Simulation summary

[SevenNet-0 (machine-learned potential)] AcCuF6 in R-3m, (11-20) surface, 3.6 Å film: E_surf = 0.4 J m-2
[HSE06 hybrid DFT] AuSbTe2 in Cmmm, Au_i^{0} center, 32-atom simulation cell, with respect to the elemental phases (remark: doubtful: it includes the strain energy of another functional's geometry): defect formation enthalpy ΔH_f = 1.1 eV
[HSE06 hybrid DFT] cubic perovskite BaZrO3: D_calc = 6.229 g/cm³, average nearest-neighbor distance = 2.270 Å, mean separation ⟨d⟩ between barium and its 5 closest neighbors = 2.965 Å [measured: density = 6.26 g/cm³ (pycnometry)]
[GGA-PBEsol] potassium lithium sulfide (KLiS) in P4/nmm, (100) facet, film thickness 17.1 Å: electron affinity = 1.5 eV
[PBEsol+D3(BJ)] Cd4Hg2S3Te3 in P1, Vac_Cd^{0} center (site 1 of 4), 24 atoms per supercell: computed gap between the highest occupied and lowest unoccupied levels = 0.000 eV
[HSE06 hybrid DFT] Pt3Se4 in R-3m, neutral Pt vacancy (next to 6 Se), 28-atom cell: density of states within about 0.4 eV of the Fermi energy = 0.330 states/eV per atom
[HISS] Mo2Si3C5 in Cm, Vac_Mo^{0} center, 30 atoms per supercell (remark: doubtful: the average over energy may be far from the value at the Fermi level itself, and can even change the other way): density of states within about 0.4 eV of the Fermi energy = 0.195 states/eV per atom
[GGA-PBEsol] Ga3NPSb in P3m1: density of states within about 0.2 eV of the Fermi energy = 0.178 states/eV per atom, G_VRH = 32.13 GPa, Young's modulus E in the Hill approximation = 84.45 GPa, stiffness matrix element C11 = 115.1 GPa, stiffness matrix element C12 = 55.74 GPa, stiffness matrix element C13 = 47.30 GPa
[SCAN+rVV10] platinum aluminum silicide (PtAl4Si) in P4/mmm, Vac_Pt^{0} center, 24 atoms per supercell: density of states within about 0.4 eV of the Fermi energy = 0.344 states/eV per atom
[PBEsol+DMFT] theta-Al2O3, Ni_Al center (4-fold site), on 1 of 16 sublattice sites: maximum long-time d-shell magnetic moment in the paramagnetic phase = 2.678 μ_B, largest instantaneous d-shell moment m_inst = 2.726 μ_B
[GGA-PBEsol] Ba2SrFeO6 in I4/m, (100) surface, 5.9 Å film: IP = 4.0 eV
[DFT-LDA] Sr-Ca-Ag compound SrCaAg in I4mm, (100) facet, film thickness 9.5 Å: computed band-gap energy = 0.0 eV
[DFT-LDA] rock-salt SnTe in Fm-3m, Bi substituting for Te, 1 in 16: computed gap between the highest occupied and lowest unoccupied levels = 0.000 eV
[rVV10] TeSe2 in C2/m, freestanding sheet, thickness of 4 layers: electron affinity = 4.6 eV
[r2SCAN meta-GGA] MgLa2Y in C2/m, (100) surface, 7.8 Å film: density of states within about 0.2 eV of the Fermi energy = 1.397 states/eV per atom
[vdW-DF] tantalum tungsten nitride (TaWN) in P3m1 (remark: doubtful: it includes the strain energy of another functional's geometry): formation enthalpy = -0.4 eV per atom
[PET-MAD-S 1.6 (machine-learned potential)] Pd-Ag-Au-Sn compound Pd5Ag2Au2Sn3 in Imm2: volume per atom = 17 A^3/atom
[HSE06 hybrid DFT] cesium gold bromide (Cs3Au2Br) in P4/mmm, (110) facet, film thickness 8.9 Å: E_surf = 0.1 J m-2
[HSE06 hybrid DFT] lanthanum selenide (LaSe2) in P2_1/c: computed band-gap energy = 0.8 eV [measured: LaSe2 (P21/c): band gap = 1.06 eV (film, optical transmission)]
[GGA-PBEsol] PdCu3, (100) film, about 7 Å thick, with Cd for the outermost Cu: density of states within about 0.2 eV of the Fermi energy = 0.399 states/eV per atom
[r2SCAN meta-GGA] silver oxide (Ag2O3) in Fdd2, (110) facet, film thickness 8.1 Å: average nearest-neighbor distance = 1.885 Å, film thickness measured between the outermost atomic centers = 7.575 Å, shortest interatomic distance = 1.310 Å
[DD-r²SCANH] tin titanium oxide (Sn2TiO4) in P4_2/mbc: computed widest DOS gap near the Fermi level E_F = 2.198 eV, computed gap between the highest occupied and lowest unoccupied levels = 2.198 eV [measured: band gap = 1.5 eV (powder, surface photovoltage spectroscopy)]
[r2SCAN meta-GGA] Au-Cu-Sn compound AuCu6Sn5 in P-6m2, Cu_i^{0} center, 36 atoms per supercell: largest displacement of a host atom = 0.324 Å
[rev-vdW-DF2] ordered Sn0.375Ge0.625Se in Cm: electron effective mass = 0.22 m₀
[TM] MnFe3 in P63/mmc, (0001) surface, 5.8 Å film: workfunction = 4.7 eV
[SG4] nickel vanadium selenide (NiV2Se4) in C2/m, (010) facet, film thickness 5.0 Å: density of states within about 0.2 eV of the Fermi energy = 0.616 states/eV per atom
[GGA-PBEsol] ordered Ga0.4Al0.6As (010) surface in Cm, film thickness 6.0 Å: E_surf = 0.8 J m-2
[r²SCAN+rVV10] rubidium nickel sulfide (Rb2Ni3S4) in Fmmm, (110) facet, film thickness 5.0 Å: IP = 3.1 eV
[GGA-PBEsol] hafnium aluminum germanide (Hf4AlGe7) in C2, Vac_Hf^{0} center (next to 2 Al and 8 Ge), 48 atoms per supercell: density of states within about 0.4 eV of the Fermi energy = 0.277 states/eV per atom
[GGA-PBEsol] WC-type ZrTe, P_Te center, on 1 of 18 sublattice sites: density of states within about 0.4 eV of the Fermi energy = 0.338 states/eV per atom
[r²SCAN+D3(BJ)] titanium selenide (Ti3Se2) in I4/mmm, freestanding sheet, thickness of 2 layers: energy of cleavage = 0.7 J m-2
[r²SCAN+SOC] Sc-Hf-Pd-Ga compound ScHfPd4Ga2 in P-6m2, Zr_Hf center, on 1 of 4 sublattice sites (remark: doubtful: it includes the strain energy of another functional's geometry): energy of substitution = -0.1 eV